r2SCAN predicts that a (11-20) slab of CdBe4S3Se2 [R3m] (3.6 Å film) has a computed bandgap of 3.63 eV.
PBE predicts that the (110) surface of rock-salt LuSe [Fm-3m] (15.9 Å film) has a surface energy of 0.83 J/m^2.
r2SCAN+D3(BJ)-ATM predicts that a (0001)-oriented slab of Gd2O3 (about 12 Å thick) has a total magnetic moment per atom of 2.80 μ_B/atom.
PBE predicts that a neutral hydrogen interstitial defect in PtPdNi2 [Pmmm] (32-atom cell) has a maximum host-atom displacement of 0.059 angstrom.
PBE+D3(BJ) predicts that neutral selenium on the tungsten site (next to 6 S) in W2S3Se [P3m1] (24-atom cell) has an avg. 1NN radial relaxation around the defect (+ outward, − inward) of 0.072 angstrom and a maximum host-atom displacement of 0.123 angstrom.
r2SCAN+D3(BJ) predicts that rock-salt TaC [Fm-3m] has a computed bandgap of 0.00 eV.
MACE-MPA-0 (machine-learned potential) gives Te substituting for Br in Cs2PdBr4 [P4/mmm] (1 in 16) a substitution energy E_sub of 1.96 eV.
PBE predicts that a (001) slab of tetragonal WSi2 [I4/mmm] (11.7 Å film) (remark: doubtful: it includes the strain energy of another functional's geometry) has a surface energy of 2.52 J/m^2.
Experiment gives HgSe (F-43m) an ionisation energy of 5.8 eV (photoelectric threshold). SCAN gives a (110) slab of zinc blende HgSe (17.4 Å film) an ionization energy of 5.43 eV.
Measurements on NiSi (Pnma) find a volume of 12.15 Å³/atom (diffraction). PBEsol gives MnP-type NiSi a mean atomic volume of 11.8 Å^3/atom.
PBE predicts that a (101) slab of TaP4 [P4/mmm] (10.8 Å film) has a computed bandgap of 0.00 eV.
Experiment gives Nb2C (phase not stated) a density of 7.8 g/cm³. PBEsol predicts that alpha-Nb2C [Pnma] has a unit-cell parameter a of 10.85 angstrom, a unit-cell edge length b of 3.068 angstrom, a unit-cell parameter c of 4.942 angstrom, a volumetric mass density of 7.986 g/cm^3, a mean NN distance of 2.163 angstrom and a minimum interatomic distance of 2.163 angstrom.
MACE-MPA-0 (machine-learned potential) predicts that Ti2RuOs [Fm-3m] has a mean atomic volume of 14.7 Å^3/atom.
LDA gives the (110) surface of zinc-blende SiGe [F-43m] (4.0 Å film, hydrogen-capped) a CBM depth below vacuum of 2.82 eV.
PBEsol gives a (010) slab of SnSiO4 [Cmmm] (16.1 Å film) a CBM depth below vacuum of 5.71 eV.
LDA predicts that NiPS3 [C2/m] (remark: not the ground state) has a total magnetic moment per atom of 0.29 μ_B/atom.
r2SCAN+rVV10 gives a (110) slab of CsCl-type TiRu (6.5 Å film) a density of states within about 0.2 eV of the Fermi energy of 0.658 states/eV per atom.
HSE06@PBE predicts that a sheet of InGaSSe [R3m] (3 layers) has a computed direct gap E_g,dir of 1.483 eV.
PBEsol gives RbAsO3 [Pm-3m] a ν (Hill average) of 0.134, a longitudinal acoustic velocity (polycrystalline average) of 6.783 km/s, an isotropic aggregate V_S of 4.409 km/s and an elastic-constant Debye temperature T_D of 634.8 K.
r2SCAN gives a (110) slab of alpha′-CoFe (5.9 Å film) a density of states within about 0.2 eV of the Fermi energy of 0.551 states/eV per atom and a largest on-site spin moment of 3.102 Bohr magnetons.
MACE-MPA-0 (machine-learned potential) gives a neutral vacant oxygen site in Si2N2O [Cmc21] (30-atom cell, from the pure elements) a defect formation energy of 6.12 eV.
Measurements on LiNbO3 (R-3) find a = 5.212, c = 14.356 Å (diffraction). PBE predicts that ilmenite-type LiNbO3 [R-3] has a unit-cell parameter a of 5.242 angstrom and a unit-cell parameter c of 14.43 angstrom.
vdW-DF predicts that a (110) slab of SrZn2N2 [P2/m] (5.1 Å film) has an electron work function of 2.17 eV.
PBEsol predicts that the (11-20) surface of K2PtC2 [P-3m1] (5.1 Å film) has a CBM depth below vacuum of 0.58 eV.
r2SCAN predicts that a (110) slab of Cs2BrI [P4/mmm] (9.3 Å film) has a mean NN distance of 3.770 angstrom, a vertical distance between the film's topmost and bottommost nuclei of 6.618 angstrom and a minimum interatomic distance of 3.678 angstrom.
r2SCAN predicts that the (11-20) surface of TaVN2 [P-6m2] (5.7 Å film) has a total magnetic moment per atom of 0.19 μ_B/atom.
PBE+D3(BJ) gives a (100) slab of InAl2P2As [Imm2] (4.0 Å film) a CBM depth below vacuum of 3.68 eV.
Experimentally, undoped PbS0.5Se0.5 (alloy, Fm-3m) has a band gap of 0.33 eV (300 K). LDA gives an aluminum atom occupying a lead lattice site (next to 2 S and 4 Se) in Pb2SSe [C2/m] (6.25% Al) a computed max. energy gap near E_F of 0.515 eV and a computed energy gap between occupied and unoccupied states of 0.000 eV.
PBE predicts that an arsenic atom occupying a phosphorus lattice site in LiFeP [P4/nmm] (1 in 8) has a substitution energy E_sub of 0.69 eV.
SevenNet-l3i5 (machine-learned potential) predicts that In2Al3P2As3 [R3m] has a minimum optical phonon frequency ω_min at the Γ point (imaginary modes negative) of 40.24 cm-1.
HSE06@PBE gives AgP2 [P21/c] a computed direct gap E_g,dir of 1.325 eV.
PBE gives AlIn2Ga5As8 [I-4m2] (remark: doubtful: it includes the strain energy of another functional's geometry) an enthalpy of mixing ΔH_mix from the P-43m end members InGa3As4 and Al3InAs4 of 0.807 meV per atom.